{"formula": "AlFeLa2S6", "sg": "Fm-3m, #225", "xc": "PBEsol", "density [g/cm³]": 4.858, "mean distance to the nearest neighbour [Å]": 2.444, "lattice constant a [Å]": 9.110, "mean distance from the S site to its 2 nearest neighbours [Å]": 2.278}
{"formula": "ordered CsMg0.5Zn0.5AgS2", "sg": "C222, #21", "xc": "HSE06", "volume [Å³ per atom]": 27.7}
{"formula": "O3U", "sg": "P2_12_12_1, #19", "xc": "r2SCAN", "volume [Å³ per atom]": 13.5, "experimental value": "O3U (Pm-3m): volume 17.82 Å³/atom (diffraction)"}
{"formula": "ZrPo", "sg": "P63/mmc", "case": "+1.5% uniaxial strain along [1-100], other dimensions held", "xc": "PET-MAD-S 1.6 (machine-learned potential)", "lowest optical phonon at the zone centre (negative if imaginary) [cm⁻¹]": 94.16}
{"formula": "BiCdP", "sg": "C2, #5", "xc": "LDA", "calculated band gap [eV]": 0.00}
{"formula": "PSY", "sg": "Pnma, #62", "xc": "HSE06", "remark": "doubtful: it includes the strain energy of another functional's geometry", "formation energy [eV per atom]": -1.74}
{"formula": "H4PtSr2", "sg": "I4/mmm, #139", "xc": "r2SCAN", "electron effective mass [electron masses]": 0.39}
{"formula": "C8H8O2S2", "sg": "P-1", "xc": "rVV10", "remark": "doubtful", "hole mass (harmonic mean over directions) [m_e]": 3.011}
{"formula": "ordered Zr0.125Ti0.875S", "sg": "P-6m2, #187", "xc": "r2SCAN", "remark": "doubtful: the average over energy may be far from the value at the Fermi level itself, and can even change the other way", "density of states within about 0.4 eV of the Fermi level [states/eV per atom]": 0.258}
{"formula": "Cu3MoSe4", "sg": "P-43m, #215", "xc": "LDA", "remark": "without LO-TO splitting", "highest zone-center phonon [cm⁻¹]": 293}
{"formula": "Cu7Ag2", "sg": "P-31m", "xc": "EAM (force field)", "bulk modulus [GPa]": 110}
{"formula": "Ge2Ni3Ti", "sg": "P6_3/mmc, #194", "xc": "SevenNet-0 (machine-learned potential)", "formation energy [eV per atom]": -0.52}
{"formula": "Al2PoTe2", "sg": "Imm2, #44", "xc": "rMGGAC", "hole mass (harmonic mean over directions) [m_e]": 0.615}
{"formula": "FeMnPtTi", "sg": "Pmmm, #47", "xc": "CHGNet 0.3.0 (machine-learned potential)", "volume [Å³ per atom]": 13.7}
{"formula": "FeK2Se2", "sg": "Ibam, #72", "xc": "PET-OMat-S (machine-learned potential)", "remark": "without LO-TO splitting", "highest zone-center phonon [cm⁻¹]": 220}
{"formula": "Pb6STe5", "sg": "C2/m, #12", "case": "+1% (010) biaxial strain", "xc": "HSE06", "calculated band gap [eV]": 1.06}